Calculated properties

- Sc2ZrAs2Se2 (Pmmm), +2% biaxial strain in the (001) plane: DFT (LDA) first-shell Sc bond distance (max.) 2.700 Å, strain along the (001) plane normal -0.507 %
- tetragonal InAlSb2 (I-42d): DFT-HSE06 calculated electronic band gap 1.24 eV
- orthorhombic KAlRu2O6 (Imm2), biaxial ε_∥ = -0.5%, (001) plane: DFT (LDA) elastic strain energy 0.469 meV per atom, mean in-plane stress (negative in compression) -1.532 GPa
- trigonal LaSc3O6 (P3m1): MACE-MPA-0 (machine-learned potential) lowest optical phonon frequency at Γ (imaginary shown as negative) 81.05 1/cm
- rhombohedral Si5C4Ge (R3m): PET-OMat-S (machine-learned potential) (remark: doubtful: it includes the strain energy of another functional's geometry) formation energy per atom 0.47 eV per atom
- HfTiN2 (P-6m2), -1% uniaxial strain along [1-100]: DFT-PBEsol volume per atom 10.3 Å³ per atom
- rhombohedral Mn3WO6 (R3): DFT-PBEsol max. atomic spin moment m_s 4.212 μB; vs experiment: ordered moment 4.4 μB (Ni3TeO6-type, for Mn, 5 K, neutron powder diffraction)
- trigonal MoSi2C3 (P3m1): DFT-PBE lattice parameter a 3.113 Å, c-axis lattice parameter 16.10 Å, mass density 4.626 g/cm^3, average nearest-neighbor distance 1.916 Å
- L10 FeNi: PET-OMat-S (machine-learned potential) volume per atom 11.2 Å³ per atom; vs experiment: volume 11.49 Å³/atom (diffraction)
- orthorhombic arsenic pentoxide (As2O5) (Fdd2): DFT-PBEsol volume per atom 15.5 Å³ per atom; vs experiment: As2O5 (P212121): volume 12.07 Å³/atom (diffraction)
- monoclinic BeZn3Te4 (Cm), uniaxial [001] strain of +1%: DFT-PBE calculated electronic band gap 1.54 eV
- orthorhombic Co4Pt3Pd (Pmmm), at a pressure of 8 GPa: DFT (LDA) electronic DOS in a window of about ±0.2 eV centered on the Fermi energy 1.161 states/eV per atom, spin polarisation of the electronic states near the Fermi level -52.91 %, max. atomic spin moment m_s 1.717 μB